| Crystal | Symmetry | System | Theory | Remark | Result | lab value |
|---|---|---|---|---|---|---|
| BrH₃K₄ | Pmmm | - | DFT (LDA) | - | energy of formation -0.69 eV per atom | - |
| LaY2AlN | P4/mmm | - | DFT-PBEsol | - | density 5.246 g/cm³; mean distance to the nearest neighbour 2.601 Å; lattice constant a 4.762 Å; lattice constant c 4.992 Å; mean distance from La to its 2 nearest neighbours 2.496 Å; mean distance from Y to its 2 nearest neighbours 2.381 Å | - |
| ZnCu3 | Fm-3m | - | DFT-r2SCAN | - | energy of formation -0.05 eV per atom | ZnCu3 (phase not stated): formation enthalpy -30.1 kJ/mol, or -0.0781 eV/atom (298 K) |
| CdHgZn2Se4 | P3m1 | +4.5% shear strain between [11-20] and [1-100] | r²SCAN+D3(BJ)+SOC | - | energy relative to the unstrained cell 2.910 meV/atom; shear stress 0.817 GPa | - |
| Pt2InGa | P4/mmm | - | DFT-r2SCAN | - | energy of formation -0.50 eV per atom | - |
| Ti₂Tl | I4/mmm | - | PBEsol+DMFT | - | largest lasting moment of a d shell in the paramagnet 0.185 μB; largest instantaneous moment of a d shell 1.681 μB; mass enhancement of the quasiparticles 1.238 | - |
| Ge₂VW₃ | P4/mmm | - | DFT-PBEsol | - | elastic constant C33 411.9 GPa; elastic constant C44 55.51 GPa; Poisson's ratio (Hill average) 0.350; longitudinal speed of sound in a polycrystal 4.929 km/s; transverse speed of sound in a polycrystal 2.370 km/s; elastic Debye temperature 323.5 K | - |
| Ti2V3C4 | C2/m | at 4 GPa | HISS | - | volume 9.8 Å³ per atom | - |
| NiTe | R-3m | - | HSEsol | - | density of states within about 0.2 eV of the Fermi level 0.527 states/eV per atom; mean Fermi velocity 6.488 10⁵ m/s | - |
| CaGeN | P4/nmm | +2% uniaxial strain along [001] | DFT-r2SCAN | - | lattice constant a 3.631 Å; lattice constant c 7.312 Å; density 4.366 g/cm³; mean distance to the nearest neighbour 2.044 Å; shortest distance from N to its first shell of neighbours 1.848 Å; longest distance from N to its first shell of neighbours 1.848 Å | - |
| AlHfPd₂Sr | I-4m2 | - | DFT-PBEsol | without LO-TO splitting | top optical phonon 274 cm⁻¹ | - |
| Sn₃V | I4/mmm | - | DFT-HSE06 | - | calculated band gap 0.00 eV | - |
| CuGaSeTe | I212121 | +2.4% biaxial strain in the (100) plane, other dimensions held | DFT-HSE06 | - | calculated band gap 1.03 eV | CuGaSeTe (I-42d): band gap 1.5 eV (film, optical transmittance and reflectance) |
| Ag₃AlGa₂O₆ | C2/m | - | MS1 | - | calculated smallest direct gap 1.200 eV | - |
| TaW | P4/nmm | - | MS1 | - | density of states within about 0.2 eV of the Fermi level 0.588 states/eV per atom; mean Fermi velocity 7.395 10⁵ m/s | - |
| ordered Ba₃Mg₀.₅Zn₀.₅Se₄ | R32 | - | DFT-HSE06 | - | energy of formation -1.95 eV per atom | - |
| O₆PbRuTe | P312 | at 2.5 GPa | DFT (LDA) | - | net moment 0.22 μB per atom | - |
| CoLa₃Sn | Pm-3m | +0.8% biaxial strain in the (111) plane | SevenNet-l3i5 (machine-learned potential) | - | volume 31.2 Å³ per atom | - |
| CsLiHgTe2 | I-4m2 | - | DFT-HSE06 | - | calculated band gap 1.51 eV | - |
| γ-gallium(II) selenide | - | - | HISS | - | calculated smallest direct gap 2.286 eV | band gap 2.0 eV |
| ordered In₀.₇₅Ga₀.₂₅N | I-42m | - | DFT-r2SCAN | - | lattice constant a 4.883 Å; lattice constant c 9.721 Å; density 6.737 g/cm³; mean distance to the nearest neighbour 2.041 Å; shortest distance from In to its first shell of neighbours 2.158 Å; longest distance from In to its first shell of neighbours 2.174 Å | - |
| TaNb3CN | Cm | on the lattice of TaMo3CN | DFT-HSE06 | - | density of states within about 0.2 eV of the Fermi level 0.466 states/eV per atom | - |
| Ge₃P₄ | P-43m | - | DFT (LDA) | doubtful: it includes the strain energy of another functional's geometry | energy of formation 0.03 eV per atom | - |
| NaIn2I3 | Immm | -4.5% biaxial strain in the (010) plane, other dimensions held | DFT-PBEsol | - | energy relative to the unstrained cell 28.45 meV/atom; mean in-plane stress, positive in tension -3.069 GPa | - |
| CaHfLi₂Se₅Sr | Cm | - | MACE-MPA-0+D3(BJ) (machine-learned potential) | - | bulk modulus 51 GPa | - |
| 1T-SiTe2 | P-3m1 | +2.4% biaxial strain in the (0001) plane | DFT (LDA) | - | volume 25.5 Å³ per atom | - |
| CdPb₃S₂Te₂ | Pmmm | - | DFT-HSE06 | doubtful: the cell and its end members may not have kept one structure | energy of mixing from Pb3CdS4 and Pb3CdTe4 in the Pmmm structure 116.0 meV/atom | - |
| In2Al3As5 | I-4m2 | at 4 GPa | DFT-HSE06 | - | change in volume -5.096 % | - |
| Ir3NiSi2 | P-4m2 | - | DFT-HSE06 | - | bulk modulus 253 GPa | - |
| Al₂CuIr | P4/mmm | - | DFT (LDA) | without LO-TO splitting | top optical phonon 406 cm⁻¹ | - |
| diyttrium carbide (Y₂C) | P6₃/mmc | - | optPBE-vdW | - | volume 23.3 Å³ per atom | Y2C (R-3m): volume 22.71 Å³/atom (diffraction) |
| β-barium hexafluorozirconate | - | - | r²SCAN+D3(BJ) | - | volume 14.8 Å³ per atom | volume 15.02 Å³/atom (293 K, diffraction) |